Calculated properties

With PBE+D3, we obtain for olivine-type BeAl2O4 (remark: of the electrons alone, at long wavelengths) an index of refraction of 1.78 and a n_max − n_min of 0.00849. When it is measured, the refractive index is 1.748 (chrysoberyl, natural mineral) and the size of the birefringence is 0.009 (chrysoberyl, single crystal, approximate).

With HSE06+D3, we obtain for double perovskite Sr2InNbO6 [P21/c, no. 14] (remark: of the electrons alone, at long wavelengths) an index of refraction of 2.02 and a n_max − n_min of 0.00864.

Calculations on cubic NiO with PBEsol+U (remark: of the electrons alone, at long wavelengths, on the crystal relaxed again in that, with a U of 6.2 eV on Ni) yield an index of refraction of 2.41 and a n_max − n_min of 0.000. Experiment gives it a refractive index of 2.27 (bunsenite, rock-salt, at 671 nm) and a size of the birefringence of 0.003 (at 590 nm, thin layer, single antiferromagnetic domain below Néel temperature, optic axis [111], approximate).

Calculations on Ca2Mg5Si8O22(OH)2 [C2/m] with B3LYP (remark: of the electrons alone, at long wavelengths) yield an index of refraction of 1.59 and a n_max − n_min of 0.0294. When it is measured, the refractive index is 1.62 (tremolite, at 589 nm, single value for birefringent crystal) and the size of the birefringence is 0.027 (tremolite).

With RPBE, we obtain for rock-salt KCl [Fm-3m] (remark: of the electrons alone, at long wavelengths) an index of refraction of 1.47 and a n_max − n_min of 0.000. Experiment gives it a refractive index of 1.49 (at 1064 nm).

With revPBE, we obtain for wulfenite (PbMoO4) (remark: of the electrons alone, at long wavelengths) an index of refraction of 2.20 and a n_max − n_min of 0.0882. When it is measured, the refractive index is 2.402 (wulfenite, tetragonal, at 671 nm) and the size of the birefringence is 0.121 (wulfenite, at 589 nm, uniaxial negative).

With HSE06+D3, we obtain for cubic perovskite RbMnF3 (remark: of the electrons alone, at long wavelengths) an index of refraction of 1.51 and a n_max − n_min of 0.000. In experiments on it, the refractive index is 1.483.

With HSE06+D3, we obtain for rock-salt CdO (remark: of the electrons alone, at long wavelengths) an index of refraction of 2.26 and a n_max − n_min of 0.000. In the lab, CdO (Fm-3m) shows a refractive index of 2.49 (at 670.8 nm, 298 K).

With revPBE+D3, we obtain for thenardite (Na2SO4) [Fddd] (remark: of the electrons alone, at long wavelengths) an index of refraction of 1.50 and a n_max − n_min of 0.0147. Experimentally, it has a refractive index of 1.477 (thenardite, at 589 nm) and a size of the birefringence of 0.015 (thenardite, single crystal, at 589 nm).

Calculations on antifluorite Mg2Sn [Fm-3m] (on the r2SCAN structure) with r2SCAN with independent particles and G0W0's gap, at long wavelengths yield an index of refraction of 3.88 and a n_max − n_min of 0.000. When it is measured, the refractive index is 3.94.

Calculations on α-GeSe [Pnma] with revPBE (remark: it relaxed far from the starting structure; of the electrons alone, at long wavelengths) yield an index of refraction of 2.63 and a n_max − n_min of 1.47. Experimentally, it has a refractive index of 4.25 (at 589 nm).

Calculations on chalcopyrite CdGeP2 [I-42d, no. 122] with r2SCAN+D3 (remark: of the electrons alone, at long wavelengths) yield an index of refraction of 3.27 and a n_max − n_min of 0.0180. Experimentally, it has a refractive index of 3.15 (chalcopyrite, at 10600 nm) and a size of the birefringence of 0.0135 (at 2100 nm, optically positive, prism).

Calculations on NH6AsO4 [I-42d] with RPBE (remark: of the electrons alone, at long wavelengths) yield an index of refraction of 1.56 and a n_max − n_min of 0.0843. As measured, it has a refractive index of 1.5766 (at 589 nm, in the basal plane, 298 K).

With LDA, we obtain for NaI [Fm-3m] (remark: of the electrons alone, at long wavelengths) an index of refraction of 1.90 and a n_max − n_min of 0.000. Measurements on NaI (Fm-3m) find a refractive index of 1.7745 (at 589 nm, 298 K).

Calculations on zircon-type YVO4 (r²SCAN-relaxed geometry) with r2SCAN with independent particles and HSE06's gap, at long wavelengths yield an index of refraction of 2.03 and a n_max − n_min of 0.168. In experiments on it, the refractive index is 1.97 (at 800 nm) and the size of the birefringence is 0.2225 (single crystal, at 633 nm, 298 K).

Calculations on trirutile-type NiTa2O6 with LDA (remark: of the electrons alone, at long wavelengths) yield an index of refraction of 2.83 and a n_max − n_min of 0.0770.

With HSE06, we obtain for zinc-blende GaP (r²SCAN-relaxed geometry) (remark: on the structure from r²SCAN, of the electrons alone, at long wavelengths) an index of refraction of 2.98 and a n_max − n_min of 0.000. In experiments on it, the refractive index is 3.209 (at 775 nm).

Calculations on orthorhombic Be2(BO3)(OH) [Pbca, no. 61] with r²SCAN (remark: of the electrons alone, at long wavelengths) yield an index of refraction of 1.59 and a n_max − n_min of 0.0736. As measured, Be2(BO3)(OH) (Pbca) has a refractive index of 1.591 (hambergite, at 589 nm, single tabulated index) and a size of the birefringence of 0.072 (hambergite, single crystal, at 589 nm).

With BLYP, we obtain for double perovskite Ba2MgWO6 (remark: of the electrons alone, at long wavelengths) an index of refraction of 2.09 and a n_max − n_min of 0.000.

Calculations on stibiocolumbite (NbSbO4) with HSEsol (remark: of the electrons alone, at long wavelengths) yield an index of refraction of 2.30 and a n_max − n_min of 0.0427. Measurements on NbSbO4 (Pna21) find a refractive index of 2.419 (stibiocolumbite, single crystal, at 589 nm, middle principal value).

Calculations on LaPO4 [P21/c] with B3LYP (remark: of the electrons alone, at long wavelengths) yield an index of refraction of 1.77 and a n_max − n_min of 0.0587. Measurements on LaPO4 (P21/c) find a refractive index of 1.785 (monazite, at 589 nm, least principal value).

Calculations on monoclinic K2Mo3O10 [C2/c, no. 15] (geometry optimized at the r²SCAN-D4 level) with r²SCAN (remark: of the electrons alone, at long wavelengths) yield an index of refraction of 1.79 and a n_max − n_min of 0.0878.

With BLYP, we obtain for rock-salt NaF [Fm-3m, no. 225] (remark: of the electrons alone, at long wavelengths) an index of refraction of 1.36 and a n_max − n_min of 0.000. When it is measured, the refractive index is 1.326 (at 589 nm).

Calculations on rock-salt SrS [Fm-3m, no. 225] (geometry optimized at the r²SCAN-D4 level) with r²SCAN (remark: of the electrons alone, at long wavelengths) yield an index of refraction of 2.07 and a n_max − n_min of 0.000. As measured, SrS (Fm-3m) has a refractive index of 2.11 (at 590 nm).

With HSE06+D3, we obtain for hexagonal perovskite Ba5Ta4O15 (remark: of the electrons alone, at long wavelengths) an index of refraction of 2.06 and a n_max − n_min of 0.100.

Calculations on monoclinic HgSb4S8 [C2/c, no. 15] with BLYP (remark: it relaxed far from the starting structure; of the electrons alone, at long wavelengths) yield an index of refraction of 2.30 and a n_max − n_min of 0.532.

With revPBE+D3, we obtain for BaY2CuO5 [Pnma] (remark: of the electrons alone, at long wavelengths) an index of refraction of 2.49 and a n_max − n_min of 0.444.

With r2SCAN with independent particles and HSE06's gap, at long wavelengths, we obtain for zinc-blende ZnS [F-43m] (on the r2SCAN structure) an index of refraction of 2.28 and a n_max − n_min of 0.000. Experiment gives it a refractive index of 2.35 (cubic, at 633 nm, bulk). Experiment gives ZnS (wurtzite, P63mc) a size of the birefringence of 0.004 (single crystal, at 1400 nm).

Calculations on scheelite-type SrMoO4 with PBE (remark: of the electrons alone, at long wavelengths) yield an index of refraction of 1.89 and a n_max − n_min of 0.000630. In experiments on SrMoO4 (I41/a), the refractive index is 1.91 (at 589 nm).

Calculations on hardystonite (Ca2ZnSi2O7) with B3LYP (remark: of the electrons alone, at long wavelengths) yield an index of refraction of 1.66 and a n_max − n_min of 0.00805. Measurements on it find a refractive index of 1.6618 (at 589 nm, least principal value).

Calculations on monoclinic Ca4GdO(BO3)3 [Cm, no. 8] with B3LYP (remark: of the electrons alone, at long wavelengths) yield an index of refraction of 1.70 and a n_max − n_min of 0.0357. Experimentally, Ca4GdO(BO3)3 (Cm) has a size of the birefringence of 0.033 (single crystal, at 1064 nm).

Calculations on inverse perovskite LiBaF3 with HSE06+D3 (remark: of the electrons alone, at long wavelengths) yield an index of refraction of 1.57 and a n_max − n_min of 0.000. Experiment gives it a refractive index of 1.64 (at 193 nm).